First-principles data

When TiPtS4 in P2/m is calculated with r2SCAN+D3(BJ), the cell parameter a is 5.644 Å, the lattice constant b is 3.483 Å, the cell length c is 5.830 Å, the calculated density is 5.381 g cm⁻³, the average nearest-neighbor distance ⟨dNN⟩ is 2.403 Å and the angle β between the conventional lattice vectors a and c is 91.41 degrees. When Lu4PdPtN4 in Cmmm is calculated with DFT-PBEsol, the volume is 14 Å3/atom. We ran OFR2 on C10H14MgN4O8 in P-1 (at 3 GPa) (remark: doubtful) and found that its average electron effective mass is 2.03 m_e. We ran LAK on Ba2GeO4 in I4/mmm and found that its photon energy at which the absorption coefficient reaches 10 μm⁻¹ is 4.479 eV, its R at 589 nm is 12.08 %, its refractive index n (λ = 589 nm) is 2.066, its extinction coefficient at 589 nm is 0.000, its refractive index n (λ = 193 nm) is 2.328 and its extinction coefficient at 193 nm is 0.464. As measured, Ba2GeO4 (orthorhombic, Pnma) has a refractive index of 1.83 (at 589 nm, least principal value). We ran r2SCAN+SOC on TaAsSe in Immm (remark: doubtful: it includes the strain energy of another functional's geometry) and found that its ΔHf is -0.6 eV atom⁻¹. When C2I4O2Pt2 in C2/c (-0.75% biaxial strain in the (001) plane) is calculated with r2SCANh, the computed minimum direct band gap is 2.500 eV. When Mo2CrTiN4 in P-3m1 is calculated with BLYP, the ΔHf is -0.9 eV atom⁻¹. When Mg2Ge in P-62m is calculated with DFT-r2SCAN, the electronic DOS in a window of about ±0.2 eV centered on the Fermi energy is 0.182 states/eV per atom and the total energy with respect to the Fm-3m structure is 101.6 meV/atom. When Ni2SiO4 in Fd-3m (+3% biaxial strain in the (001) plane, other dimensions held) is calculated with DFT-HSE06, the total magnetic moment per atom is 0.6 Bohr magnetons per atom. When Zn6STe5 in P3m1 (-1.5% biaxial strain in the (10-10) plane) is calculated with DFT-r2SCAN, the E_strain is 4.072 meV/atom and the average in-plane stress (σxx + σyy)/2 (tensile > 0) is -1.552 GPa. We ran B1WC on Al2Ga2S5Se in C2 and found that its computed minimum direct band gap is 2.253 eV. We ran DFT-PBEsol on Ti3ZrIn2C2 in P-3m1 and found that its ΔHf is -0.7 eV atom⁻¹. When Ca3Mn2CoRu3As6 in F222 (on the lattice of Ca3Mn2CoRu3P6) is calculated with DFT-PBEsol, the electronic DOS in a window of about ±0.4 eV centered on the Fermi energy is 0.564 states/eV per atom, the spin polarisation of the electronic states near the Fermi level is -23.66 % and the highest spin moment of any atom is 1.004 μB. We ran PET-OMat-S (machine-learned potential) on Tb3ZrAs4 in Cmmm and found that its ΔHf is -1.4 eV atom⁻¹. We ran DFT-r2SCAN on AgCS3 in R-3c and found that its ΔHf is 0.2 eV atom⁻¹. When IrCo2CuGa4 in R-3m is calculated with DFT-PBEsol, the ΔHf is -0.3 eV atom⁻¹. When MnAu4CuGa2 in P4/mmm is calculated with PBEsol+DMFT (remark: not the ground state), the maximum dynamically screened moment of a d shell in the paramagnetic state is 3.736 μB and the largest unscreened (instantaneous) d-shell local moment is 3.843 μB. When Ta4VB6 in Cmmm is calculated with SOGGA11, the volume is 11 Å3/atom. We ran DFT-r2SCAN on Nb2WTiO8 in Cmmm and found that its ΔHf is -2.7 eV atom⁻¹. We ran DFT-PBEsol on Ba3Au2Zn2P4 in P-3m1 (at 4 GPa) and found that its volume is 22 Å3/atom. We ran LC-ωPBE on FeSbO4 in C2 and found that its total magnetic moment per atom is 0.0 Bohr magnetons per atom. When ZrTiSnS6 in R-3 (R-3 order with 100% unlike pairs) is calculated with HSE06+D3, the ΔE vs. R3 order is 0.058 meV/atom. When Ti2GeN in R-3m is calculated with r2SCAN-L, the ΔHf is -1.2 eV atom⁻¹. When CuHf in Pm-3m is calculated with MACE-MPA-0 (machine-learned potential), the longitudinal sound speed in the polycrystalline material is 3.908 km/s, the vt (polycrystal) is 1.965 km/s and the Debye temperature from elastic constants is 255.8 K. When V2Cr2C3 in C2/m (+1% biaxial strain in the (001) plane) is calculated with DFT-r2SCAN, the electronic DOS in a window of about ±0.2 eV centered on the Fermi energy is 0.656 states/eV per atom, the E_strain is 3.011 meV/atom and the average in-plane stress (σxx + σyy)/2 (tensile > 0) is 4.968 GPa. When Zr2Sn2FeCo in P42_12 is calculated with PET-OMat-S (machine-learned potential), the volume is 18 Å3/atom. When Re2AlGaSi2 in I-4m2 is calculated with PET-OMAD-S (machine-learned potential), the vt (polycrystal) is 3.670 km/s and the Debye temperature from elastic constants is 507.3 K. We ran PET-OMAD-S (machine-learned potential) on Li4In2Al2Se3S5 in P1 and found that its volume is 22 Å3/atom. We ran rVV10 on C28H22O2S4 in P2_1/c (at 4 GPa) and found that its lowest q = 0 optical phonon frequency ν_opt (minus sign if imaginary) is 10.93 cm^-1. We ran DFT-HSE06 on β-SnSe in Cmcm (+3% biaxial strain in the (001) plane, other dimensions held) and found that its computed minimum direct band gap is 0.883 eV and its harmonic mean of the directional hole effective masses is 0.126 m_e. Experiment gives unstrained SnSe (orthorhombic (GeS-type, Pnma)) a smallest direct gap of 1.07 eV (single crystal, 20 K, photoreflectance). Experiment gives unstrained SnSe (orthorhombic Pnma (layered, black-phosphorus-like)) a hole mass of 0.2 m_e (Shubnikov-de Haas oscillations). We ran DFT-HSE06 on Cs4Ag2AsSb in Amm2 and found that its computed bandgap is 1.6 eV. When CaIn2O4 in Fd-3m is calculated with DFT-r2SCAN (remark: doubtful), the harmonic mean of the directional hole effective masses is 1.810 m_e.